DFT results

crystal	space group	case	functional	result	experiment
GeS2	I41/acd	Ga on Ge's site	the study of a defect (r2SCAN, against HSE06's band edges, with one trapped carrier's self-interaction removed)	dopant formation energy at mid-gap 0.38 eV	-
(114) orthorhombic Ac₃Pb₄ surface	Cmcm	-	r2SCAN+rVV10	surface formation energy 0.83 J/m^2	-
tetragonal Zr₃Ru₄Bi	P4/mmm	-	r2SCAN+rVV10	bulk modulus 190 GPa	-
trigonal Hf₂N	P3̄m1	-	r²SCAN	rigidity modulus 111 GPa; elastic modulus 279 GPa	-
Na₄Al₃Ge₃O₁₂(OH) sodalite	R3c	-	r²SCAN	bulk modulus 54 GPa	-
(100) orthorhombic TiRu₄Al₅ surface	Cmmm	-	r²SCAN	WF 3.34 eV	-
orthorhombic La₃Fe₂CrO₉	I2₁2₁2₁	-	r2SCAN+U	maximum local magnetic moment 3.93 μB; spontaneous magnetization 0.00 T; energy of the lowest non-ferromagnetic order relative to the ferromagnetic state -134 meV per magnetic atom	-
Li2ZnGaAlS5	C2	P on S's site	the study of a defect (r2SCAN+rVV10, along one configuration coordinate)	room-temperature linewidth of the acceptor emission band 0.40 eV; defect electron-phonon coupling strength (Huang-Rhys S) 12.3	-
rhombohedral Mg₁₈GeSe₁₃S₆	R3̄	-	r2SCAN+rVV10	ρ_calc 3.87 g cm⁻³; energy above the lowest-energy combination of other phases 30 meV/atom; E_coh 3.83 eV per atom	-
hexagonal NbPd₃	P6₃/mmc	-	GGA-PBEsol	rigidity modulus 93 GPa; elastic modulus 245 GPa	-
KNbTe2	P63/mmc	-	r2SCAN+rVV10	ρ_calc 5.76 g cm⁻³; E_coh 3.96 eV per atom	-
hexagonal MoO₂	P6₃/mmc	-	HSE06+D3	V/N 10.8 Å3/atom	MoO2 (P21/c): volume 10.96 Å³/atom (diffraction)
trigonal Zn₅Sb₄O₁₅	P3c1	-	HSE	calculated minimum direct band gap 2.12 eV; calculated Eg (with SOC) 2.12 eV	-
rhombohedral Ca₂Sn₃GeP₄	R3̄m	-	r²SCAN	V/N 23.8 Å3/atom	-
triclinic ZrNb₂Cl₆	P1̄	interstitial H atom (Hᵢ)	r2SCAN+rVV10, against HSE06's band edges	donor level below the CBM 0.90 eV; acceptor ionization energy 1.34 eV; depth of the defect's deepest level from the nearer band edge 0.53 eV; defect formation energy of interstitial hydrogen in the +1 charge state for EF at the top of the valence band 0.21 eV	-
Mg4HfO6	C2	-	HSE	calculated band gap 6.66 eV	-